DFT results

r2SCAN meta-GGA gives the (100) surface plane of ScTaO₄ (scandium tantalate) in I4̄m2 (3.9-Å-thick slab) an electron affinity χ of 2.97 eV.
GGA-PBE gives a film, in (010) orientation, of SnSiO₄ (thickness ≈ 10 Å, indexed as {110} in the underlying tetragonal cell, Se substituted for the outermost O) an average distance from each atom to its closest neighbor of 1.914 angstrom, a thickness d from the bottommost to the topmost atom of 10.49 angstrom and a substituent–host nearest-neighbor distance in the film of 2.502 angstrom.
MACE-MPA-0 (machine-learned potential) predicts that Na3Ta2NbO9 in P-3m1 (remark: doubtful: the cell and its end members may not have kept one structure) has a NaTaO₃–NaNbO₃ mixing energy (Pm3̄m endmembers as reference) of -1.447 meV per atom.
HSE06 hybrid DFT gives the (112̄0) surface plane of B₂NP in R3m (10.2-Å-thick slab) (remark: doubtful: the step to a band edge, which was taken from another method's bands, may not hold here) an electron affinity χ of 4.41 eV.
r2SCAN meta-GGA predicts that Cd₃Sc in P6₃/mmc has an average volume per atom of 21.1 Å3/atom. As measured, it has a volume of 21.05 Å³/atom (diffraction).
DFT-LDA predicts that In₄PAsSb₂ in Cm (+3% biaxial strain in the (001) plane, indexed on the ordered cell) has a near-Fermi-level density of states (DOS, window half-width ≈ 0.4 eV) of 0.085 states/eV per atom.
r2SCAN meta-GGA gives the (100) surface plane of SnHfSr₂O₆ in I4/m (11.5-Å-thick slab) a theoretical min. direct gap of 3.338 eV.
GGA-PBEsol gives MoO₃ (molybdenum trioxide) in Cmcm a density of 4.237 g/cc, a length of lattice vector a of 5.536 angstrom, a lattice constant b of 5.572 angstrom and a mean Mo–neighbor distance (6 nearest neighbors) of 1.942 angstrom. In the lab, MoO3 (orthorhombic, Pnma) shows a density of 4.69 g/cm³.